First-principles data

| crystal | space group | case | lab value | method | remark | result |
|---|---|---|---|---|---|---|
| Rb2ScGaBr6 | R-3 | - | - | revTPSS | doubtful: it includes the strain energy of another functional's geometry | formation energy from the elements -1.6 eV per atom |
| PtAl7 | C2/m | - | - | EAM (force field) | - | bulk elastic modulus 103 GPa |
| 27R-SiC | R3m | +1.6% biaxial strain in the (0001) plane | unstrained SiC (6H): band gap 3.0 eV (indirect, approximate) | HSE06 | - | theoretical energy band gap 2.8 eV |
| K3Sc3SeS2Te3 | Cm | - | - | r2SCAN | - | average distance from Se to its 3 nearest neighbors 2.784 Å; average distance from S to its 3 nearest neighbors 2.663 Å |
| TaAg2Cu3 | P4mm | external pressure of 4 GPa | - | EAM (force field) | doubtful: it relaxed to a cell whose proportions differ from the given one's by over 8% | lowest optical-branch frequency at the BZ center (negative for an imaginary mode) 62.87 cm^-1 |
| BeCu2BrCl3 | Cm | -2.4% biaxial strain in the (010) plane, other dimensions held | - | PET-OMat-S (machine-learned potential) | - | strain-induced change in total energy 5.889 meV per atom; mean in-plane normal stress in the tension-positive convention -1.880 GPa |
| Ar (argon) | Pm-3n | external pressure of 1.5 GPa | Ar (Fm-3m) at ambient pressure: exciton binding 2.06 eV (by optical transmission); Ar (solid, Fm-3m) at ambient pressure: refractive index 1.29 (20 K) | HSE06+BSE | - | binding energy E_b of the lowest-energy direct exciton 1.904 eV; photon energy of the first optically allowed exciton resonance 8.265 eV; n_BSE(589 nm) 1.472 |
| CaZnGe2 | R-3m | - | - | LDA | - | formation energy from the elements -0.3 eV per atom |
| WRu2Cu | Pmmm | - | - | AM05 | - | density of states within about 0.2 eV of the Fermi energy 0.545 states/eV per atom; average Fermi velocity 3.601 10⁵ m/s |
| SnGeSeTe | P2_1/m | uniaxial strain ε = +2% along [010] | - | r2SCAN+rVV10 | - | theoretical energy band gap 0.6 eV |
| RhZnCu4 | F-43m | fixed RhAuCu4 cell | - | vdW-DF-cx | - | density of states within about 0.2 eV of the Fermi energy 0.461 states/eV per atom |
| BaScLiSSe2 | Cmcm | biaxial ε_∥ = -1%, (100) plane | - | r2SCAN | - | lattice constant a 4.119 Å; unit-cell parameter b 13.63 Å; cell length c 9.919 Å; density ρ 4.524 g cm⁻³; mean nearest-neighbour distance 2.571 Å; minimum first-shell coordination distance d_min of S 2.359 Å |
| Na2MnSnI6 | R3 | - | - | PBEsol | - | Debye temperature from elastic constants 133.4 K |
| Ag2HgBr2I2 | P1 | - | - | PBEsol | - | cell volume per atom 33 Å3/atom |
| In2PN | P3m1 | - | - | PET-MAD-S 1.6 (machine-learned potential) | - | cell volume per atom 20 Å3/atom |
| Si2STe3 | Cm | - | - | SCAN+rVV10 | - | formation energy from the elements -0.2 eV per atom |